First-principles data

DFT (PBEsol) predicts that cubic Li$_2$CuSn (F$\bar{4}$3m, No. 216) has a unit-cell parameter a of 6.215 Å, a ρ of 5.426 g/cm3 and an average nearest-neighbor distance of 2.691 Å. Measurements on it find a = 6.282 Å (diffraction).

DFT (r2SCAN) gives KScTe2 (R3m) a unit-cell parameter a of 4.288 Å, a unit-cell parameter c of 24.71 Å, a ρ of 4.296 g/cm3, an average nearest-neighbor distance of 3.094 Å and an average distance from K to its 6 nearest neighbors of 3.511 Å.

DFT (r2SCAN) gives rhombohedral Sn$_6$Si$_3$Ge (R3m, No. 160) a unit-cell parameter a of 4.347 Å, a unit-cell parameter c of 53.29 Å, a ρ of 4.965 g/cm3, an average nearest-neighbor distance of 2.591 Å, a min. Sn–1NN distance of 2.593 Å and a longest Sn–X distance (X = first-shell neighbor) of 2.845 Å.

DFT (r2SCAN) predicts that orthorhombic Y$_2$ZrScP$_2$ (Immm, No. 71) (-1.6% (001) biaxial strain) has a unit-cell parameter a of 3.955 Å, a lattice constant b of 3.979 Å, a unit-cell parameter c of 15.55 Å, a ρ of 5.104 g/cm3, an average nearest-neighbor distance of 2.845 Å and a min. Sc–1NN distance of 2.805 Å.

DFT (r2SCAN) gives tetragonal Ta$_5$Pd$_2$ (I4/mmm, No. 139) (+0.8% (001) biaxial strain) a unit-cell parameter a of 3.311 Å, a unit-cell parameter c of 21.94 Å, a ρ of 15.43 g/cm3, an average nearest-neighbor distance of 2.776 Å, a min. Pd–1NN distance of 2.720 Å and a longest Pd–X distance (X = first-shell neighbor) of 3.311 Å.

DFT (PBEsol) predicts that monoclinic Pt$_3$Cd$_2$ (C2/m, No. 12) has a unit-cell parameter a of 4.994 Å, a lattice constant b of 2.873 Å, a unit-cell parameter c of 11.48 Å, a ρ of 16.52 g/cm3, an average nearest-neighbor distance of 2.801 Å and an average distance from Cd to its 12 nearest neighbors of 2.848 Å.

DFT (r2SCAN) gives trigonal Ga$_3$PAs$_2$ (P3m1, No. 156) (uniaxial strain ε = +1% along [0001]) a unit-cell parameter a of 3.948 Å, a unit-cell parameter c of 9.789 Å, a ρ of 4.900 g/cm3, an average nearest-neighbor distance of 2.410 Å, a min. As–1NN distance of 2.435 Å and a longest As–X distance (X = first-shell neighbor) of 2.469 Å.

DFT (r2SCAN) gives cubic BaSi$_2$ a unit-cell parameter a of 6.736 Å, a ρ of 4.205 g/cm3 and an average nearest-neighbor distance of 2.765 Å. When it is measured, a = 6.715 Å. When BaSi2 (orthorhombic BaSi2 type, Pnma) is measured, the density is 3.68 g/cm³.

DFT (r2SCAN) predicts that orthorhombic LaRuC$_2$ (Cmcm, No. 63) has a unit-cell parameter a of 4.362 Å, a lattice constant b of 9.852 Å, a unit-cell parameter c of 5.336 Å, a ρ of 7.646 g/cm3 and an average nearest-neighbor distance of 1.883 Å.

DFT (r2SCAN) predicts that C15 NbCo$_2$ (Fd$\bar{3}$m, No. 227) (uniaxial strain ε = +2% along [111]) has a unit-cell parameter a of 6.697 Å, a ρ of 9.328 g/cm3, an average nearest-neighbor distance of 2.491 Å, a min. Nb–1NN distance of 2.757 Å, a longest Nb–X distance (X = first-shell neighbor) of 2.922 Å and a ⟨ε$_⊥$⟩ of -0.509 %. In the lab, unstrained NbCo2 (MgCu2 type, Fd-3m) shows a = 6.755 Å.

hybrid DFT (HSE06) predicts that Sn2Ge3S2Te3 (Cm) has a unit-cell parameter a of 7.706 Å, a lattice constant b of 4.145 Å, a unit-cell parameter c of 16.94 Å, a ρ of 5.571 g/cm3, an average nearest-neighbor distance of 2.673 Å and an angle β between the conventional lattice vectors a and c of 96.08 deg.

DFT (r2SCAN) gives cubic TaIrCuAl (F$\bar{4}$3m, No. 216) a unit-cell parameter a of 6.157 Å, a ρ of 13.20 g/cm3 and an average nearest-neighbor distance of 2.666 Å.

DFT (r2SCAN) gives Ti3Ru (Immm) (+1% biaxial strain in the (001) plane) a unit-cell parameter a of 3.130 Å, a lattice constant b of 4.529 Å, a unit-cell parameter c of 8.954 Å, a ρ of 6.401 g/cm3, an average nearest-neighbor distance of 2.615 Å and a min. Ti–1NN distance of 2.569 Å.

DFT (r2SCAN) gives monoclinic Li$_3$TaO$_4$ (C2/m, No. 12) (+1% (001) biaxial strain) a unit-cell parameter a of 9.920 Å, a lattice constant b of 3.071 Å, a unit-cell parameter c of 5.101 Å, a ρ of 5.831 g/cm3, an average nearest-neighbor distance of 1.983 Å and a min. O–1NN distance of 1.936 Å.

DFT (r2SCAN) gives Cs3RbCu2P2 (Pm) (-3.6% biaxial strain in the (100) plane) a unit-cell parameter a of 6.609 Å, a lattice constant b of 6.018 Å, a unit-cell parameter c of 6.752 Å, a ρ of 4.424 g/cm3, an average nearest-neighbor distance of 2.899 Å and a min. Rb–1NN distance of 3.504 Å.

DFT (r2SCAN) gives TaNb3W2C3 (P3m1) a unit-cell parameter a of 3.106 Å, a unit-cell parameter c of 14.50 Å, a ρ of 11.84 g/cm3 and an average nearest-neighbor distance of 2.160 Å.

r²SCAN+rVV10 predicts that rhombohedral BN (P = 1 GPa) has a unit-cell parameter a of 2.500 Å, a unit-cell parameter c of 9.474 Å, a ρ of 2.411 g/cm3, an average nearest-neighbor distance of 1.443 Å, a min. B–1NN distance of 1.443 Å and a longest B–X distance (X = first-shell neighbor) of 1.443 Å. Measurements on BN (rhombohedral, R3m) at ambient pressure find a = 2.504, c = 10.01 Å (hexagonal axes) and a density of 2.25 g/cm³.

DFT (r2SCAN) predicts that monoclinic Pd$_5$Sn (C2/m, No. 12) (-3% (010) biaxial strain) has a unit-cell parameter a of 8.427 Å, a lattice constant b of 4.207 Å, a unit-cell parameter c of 5.406 Å, a ρ of 11.78 g/cm3, an average nearest-neighbor distance of 2.680 Å and a min. Pd–1NN distance of 2.673 Å.

HSE06+D3 predicts that ZrSe2Br2 (C2/m) (-3.6% biaxial strain in the (001) plane) has a unit-cell parameter a of 6.548 Å, a lattice constant b of 11.98 Å, a unit-cell parameter c of 7.541 Å, a ρ of 5.016 g/cm3, an average nearest-neighbor distance of 2.530 Å and a min. Zr–1NN distance of 2.679 Å.

DFT (r2SCAN) predicts that tetragonal In$_2$AlP$_2$As (I$\bar{4}$m2, No. 119) (P = 1 GPa) has a unit-cell parameter a of 4.095 Å, a unit-cell parameter c of 17.39 Å, a ρ of 4.480 g/cm3, an average nearest-neighbor distance of 2.479 Å, a min. Al–1NN distance of 2.398 Å and a longest Al–X distance (X = first-shell neighbor) of 2.398 Å.

DFT (r2SCAN) predicts that Ga3AlNAs3 (Pm) (+0.5% biaxial strain in the (001) plane) has a unit-cell parameter a of 6.241 Å, a lattice constant b of 3.768 Å, a unit-cell parameter c of 6.573 Å, a ρ of 5.103 g/cm3, an average nearest-neighbor distance of 2.210 Å and a min. As–1NN distance of 2.362 Å.

DFT (r2SCAN) gives hexagonal ScZrN (P$\bar{6}$m2, No. 187) a unit-cell parameter a of 3.189 Å, a unit-cell parameter c of 10.85 Å, a ρ of 5.221 g/cm3, an average nearest-neighbor distance of 2.368 Å, a min. N–1NN distance of 2.174 Å and a longest N–X distance (X = first-shell neighbor) of 2.323 Å.

DFT (r2SCAN) gives wolframite InTaO$_4$ (P2/c, No. 13) a unit-cell parameter a of 4.842 Å, a lattice constant b of 5.799 Å, a unit-cell parameter c of 5.168 Å, a ρ of 8.235 g/cm3, an average nearest-neighbor distance of 1.962 Å and an angle β between the conventional lattice vectors a and c of 91.32 deg. In experiments on it, a = 4.832 Å (powder XRD, on the paper's own axes).

DFT (PBEsol) gives α-GeTe (R3m, No. 160) a unit-cell parameter a of 4.162 Å, a unit-cell parameter c of 10.49 Å, a ρ of 6.341 g/cm3, an average nearest-neighbor distance of 2.826 Å and an average distance from Ge to its 6 nearest neighbors of 2.979 Å. In the lab, GeTe (R3m) shows a = 4.156, c = 10.663 Å (rhombohedral, hexagonal axes) and a density of 6.14 g/cm³.

hybrid DFT (HSE06) gives monoclinic CdZn$_3$Se$_2$Te$_2$ (Pm, No. 6) (-2.4% (010) biaxial strain) a unit-cell parameter a of 7.207 Å, a lattice constant b of 4.350 Å, a unit-cell parameter c of 7.233 Å, a ρ of 5.611 g/cm3, an average nearest-neighbor distance of 2.509 Å and a min. Se–1NN distance of 2.430 Å.

DFT (r2SCAN) gives BaPdZn2 (R-3m) (+2.4% biaxial strain in the (0001) plane) a unit-cell parameter a of 4.526 Å, a unit-cell parameter c of 16.88 Å, a ρ of 6.233 g/cm3, an average nearest-neighbor distance of 2.796 Å, a min. Ba–1NN distance of 3.240 Å and a longest Ba–X distance (X = first-shell neighbor) of 3.839 Å.

HSE06+D3 gives rhombohedral P (R$\bar{3}$m, No. 166) (P = 4 GPa) a unit-cell parameter a of 7.455 Å, a unit-cell parameter c of 10.08 Å, a ρ of 2.545 g/cm3, an average nearest-neighbor distance of 2.175 Å, a min. P–1NN distance of 2.175 Å and a longest P–X distance (X = first-shell neighbor) of 2.176 Å. When P (P4 molecular solid) at ambient pressure is measured, the density is 1.82 g/cm³ (298 K).

DFT (PBEsol) predicts that trigonal Sc$_2$AlN$_3$ (P$\bar{3}$m1, No. 164) has a unit-cell parameter a of 3.078 Å, a unit-cell parameter c of 7.485 Å, a ρ of 4.297 g/cm3 and an average nearest-neighbor distance of 2.155 Å.

DFT (r2SCAN) gives tetragonal Co$_2$Pt$_8$ZnCd (I4/mmm, No. 139) (P = 15 GPa) a unit-cell parameter a of 3.839 Å, a unit-cell parameter c of 22.63 Å, a ρ of 18.49 g/cm3, an average nearest-neighbor distance of 2.645 Å, a min. Zn–1NN distance of 2.714 Å and a longest Zn–X distance (X = first-shell neighbor) of 2.715 Å.

DFT (r2SCAN) predicts that A15 V$_3$Ir (+3.6% (111) biaxial strain) has a unit-cell parameter a of 4.823 Å, a ρ of 10.24 g/cm3, an average nearest-neighbor distance of 2.471 Å, a min. V–1NN distance of 2.412 Å, a longest V–X distance (X = first-shell neighbor) of 3.016 Å and a relative change in the (111) interplanar spacing of -3.109 %. Experimentally, unstrained V3Ir (A15, Pm-3n) has a = 4.788 Å.

hybrid DFT (HSE06) gives orthorhombic ZrGeO$_4$ (Cmmm, No. 65) (+1.5% (001) biaxial strain) a unit-cell parameter a of 6.602 Å, a lattice constant b of 6.764 Å, a unit-cell parameter c of 3.031 Å, a ρ of 5.590 g/cm3, an average nearest-neighbor distance of 1.948 Å and a min. O–1NN distance of 1.909 Å.

hybrid DFT (HSE06) predicts that hexagonal BaAl$_2$O$_4$ (P6$_3$22, No. 182) (uniaxial strain ε = +0.75% along [1$\bar{1}$00]) has a unit-cell parameter a of 5.234 Å, a unit-cell parameter c of 8.877 Å, a ρ of 4.048 g/cm3, an average nearest-neighbor distance of 1.909 Å, a min. Ba–1NN distance of 2.889 Å and a longest Ba–X distance (X = first-shell neighbor) of 3.030 Å. Experiment gives unstrained BaAl2O4 (P63) a density of 3.99 g/cm³. Experiment gives unstrained BaAl2O4 (P6322) a = 5.224, c = 8.795 Å.